At the PBEsol level, Cs4GaTaCl12 in R-3m shows a calculated Eg^dir of 1.222 eV.
At the PET-OMat-S (machine-learned potential) level, TaTi3Si4 in Pmmm shows an arithmetic mean of the Voigt and Reuss shear moduli of 52.60 GPa and a Hill Young's modulus EH of 140.3 GPa.
At the r2SCAN level, Pb3Zr2TiO9 in Amm2 (ε_biax = -4.5% in the (100) plane) (remark: doubtful) shows a conduction-band effective mass of 0.53 m0.
According to PET-MAD-S 1.6 (machine-learned potential), Ba2Cu2CS in P-6m2 has a bulk modulus K of 58 GPa.
At the PBE+U level, Na4FeO3 in Cc shows an atomic volume of 15 Å3/atom. Experiment gives it a volume of 14.99 Å³/atom (diffraction).
According to PBEsol, Hf2P in P-62m (ε_biax = +3% in the (0001) plane) has an electronic DOS in a window of about ±0.2 eV centered on the Fermi energy of 0.892 states/eV per atom, a strain-induced change in total energy of 20.44 meV atom⁻¹ and a mean in-plane normal stress in the tension-positive convention of 4.691 GPa.
At the PBE+U level, LiGd4CuO7 in C2/m shows an atomic volume of 14 Å3/atom.
According to SevenNet-0 (machine-learned potential), CoCuSn2 in Pnnm has an atomic volume of 18 Å3/atom.
At the PBEsol level, a sheet of NaC12 (remark: doubtful: differences from other cells or methods may come from unequal k-meshes, smearings or other settings; without LO-TO splitting) shows a highest optical phonon frequency at Γ of 1550 cm^-1.
At the rev-vdW-DF2 level, MoSSe in P-6m2 ([11-20] axis strained uniaxially by +3%) shows a mean lateral strain ε_lat of -0.613 %.
According to revTPSS, RuNi in Pm-3m (remark: doubtful: it includes the strain energy of another functional's geometry) has a formation energy per atom of 0.3 eV atom⁻¹.
At the PBE+U level, Sr4V2Fe7O17 in C2 shows an atomic volume of 13 Å3/atom.